Computed values

## thortveitite-type Mn2V2O7, -1.5% uniaxial strain along [100]
r2SCAN results
volume: 12.4 Å³ per atom
lab value: unstrained Mn2V2O7 (C2/m): volume 12.85 Å³/atom (diffraction)